First-principles data

SrPdAuSi2 in I-4m2, -1.2% uniaxial strain parallel to [110] | r2SCAN+SOC | volume: 19.0 Å³ per atom
MgTlAs in P4/nmm | PET-OMAD-S (machine-learned potential) | volume: 24.7 Å³ per atom
MgZnO2 in I4_1/amd | SevenNet-0 (machine-learned potential) | volume: 9.9 Å³ per atom
Ca2PtNiGe2 in P-4m2 | PET-OMat-S (machine-learned potential) | volume: 20.5 Å³ per atom
TiMoGe2Si2 in Amm2 | AM05 | volume: 14.3 Å³ per atom
TiRu7 in Cmm2 | r2SCAN+SOC | volume: 13.7 Å³ per atom
In2GaNAs2 in Imm2 | DFT (r2SCAN) | volume: 21.6 Å³ per atom
B2PSb in R3m | optB88-vdW | volume: 15.1 Å³ per atom
InGaBP3 in P3m1, -1% biaxial strain in the (0001) plane | DFT (PBEsol) | volume: 18.5 Å³ per atom
Al2B in P-3m1 | HISS | volume: 12.6 Å³ per atom
TiAu4 in I4/m, biaxially strained by +1.6% in the (110) plane | PET-OMAD-S (machine-learned potential) | volume: 16.7 Å³ per atom
Ba4SeTe3 in Cmmm | DFT (LDA) | volume: 39.1 Å³ per atom
SrCaMg4Ga2Sn2 in Amm2 | HSE12 | volume: 25.4 Å³ per atom
BeO2 in Pa-3, -1% biaxial strain in the (001) plane | PET-OMAD-S (machine-learned potential) | volume: 6.4 Å³ per atom
Ni2Al in Fd-3m | TPSS | volume: 11.9 Å³ per atom
Ba3Lu2O7 in I4/mmm, at 12 gigapascals | DFT (r2SCAN) | volume: 15.2 Å³ per atom
VWB2 in Amm2, at 10 gigapascals | hybrid DFT (HSE06) | volume: 9.3 Å³ per atom
baddeleyite-type titanium(IV) oxide in P2_1/c | hybrid DFT (HSE06) | volume: 9.6 Å³ per atom [expt.: volume 8.68 Å³/atom (diffraction)]
Ag2CdPbO4 in I-42m | SevenNet-0 (machine-learned potential) | volume: 17.9 Å³ per atom
Sr2Mg2SiGe in P4mm | DFT (LDA) | volume: 24.4 Å³ per atom
cubic boron monoarsenide in F-43m, biaxially strained by +2% in the (110) plane | DFT (r2SCAN) | volume: 14.2 Å³ per atom [expt.: unstrained BAs (F-43m): volume 13.63 Å³/atom (diffraction)]
In2Al2AsSb3 in P3m1 | LAK | volume: 32.1 Å³ per atom
L12 Pt3In in Pm-3m, biaxially strained by +1.6% in the (111) plane | r2SCAN-L | volume: 16.9 Å³ per atom [expt.: unstrained Pt3In (Pm-3m): volume 15.86 Å³/atom (diffraction)]
Sc2InAlN4 in Pm, +1.5% biaxial strain in the (010) plane | DFT (PBEsol) | volume: 13.5 Å³ per atom
AuPdSb in P2_13 | OFR2 | volume: 20.4 Å³ per atom
Ti2Ag4Ni2B in I4/mmm | DFT (r2SCAN) | volume: 14.8 Å³ per atom
AgMnAlTe3 in Cm | DFT (r2SCAN) (remark: not the ground state) | volume: 31.1 Å³ per atom
MgIn2GeO6 in R-3 | SevenNet-l3i5 (machine-learned potential) | volume: 11.5 Å³ per atom
CdZn3Se2Te2 in Cm | PET-OMAD-S (machine-learned potential) | volume: 26.6 Å³ per atom
RhAl3 in Cmcm | BEEF-vdW | volume: 14.8 Å³ per atom
CdIn2SiP4 in I-42m | hybrid DFT (HSE06) | volume: 23.4 Å³ per atom
Al8P7As in P3m1 | DFT (PBEsol) | volume: 20.7 Å³ per atom